Within r²SCAN, layered hexagonal AlN (relaxed from P63/mmc) is found to have a volume of 9.8 Å³/atom. Experimentally, AlN (P63mc) has a volume of 10.43 Å³/atom (diffraction).

MgMnSeTe (space group Pm) (under uniaxial strain of -1% in the [001] direction) was studied in PET-OMat-S (machine-learned potential), where its volume equals 23.0 Å³/atom.

Within MACE-MPA-0 (machine-learned potential), Mg4Ga2O7 (space group P63/mmc) is found to have a volume of 11.7 Å³/atom.

Within GGA-PBE, LiBiO3 (space group R-3) is found to have a volume of 13.0 Å³/atom.

HfWO5 (space group I4mm) was studied in MACE-MPA-0 (machine-learned potential), where its volume equals 20.0 Å³/atom.

Within PET-OMat-S (machine-learned potential), HfTi2N3 (space group I4/mmm) is found to have a volume of 10.4 Å³/atom.

In3Ga2Sb5 (space group R3m) (-2% biaxial strain parallel to (0001)) was studied in GGA-PBEsol, where its volume equals 31.3 Å³/atom.

Within MACE-MPA-0 (machine-learned potential), NaCdSb (space group Pnma) (+0.8% biaxial strain parallel to (001)) is found to have a volume of 27.7 Å³/atom.

Within DFT-LDA, Ti2S3O (space group Amm2) (under uniaxial strain of -1.6% in the [010] direction) is found to have a volume of 15.6 Å³/atom.

InHgO (space group P4/mmm) was studied in DFT-LDA, where its volume equals 17.8 Å³/atom.

Within GGA-PBEsol, CrCoHgZn (space group P4mm) (at 8 GPa) is found to have a volume of 13.6 Å³/atom.

NbWCo6 (space group P-6m2) (+2.4% biaxial strain parallel to (0001)) was studied in MACE-MPA-0 (machine-learned potential), where its volume equals 12.3 Å³/atom.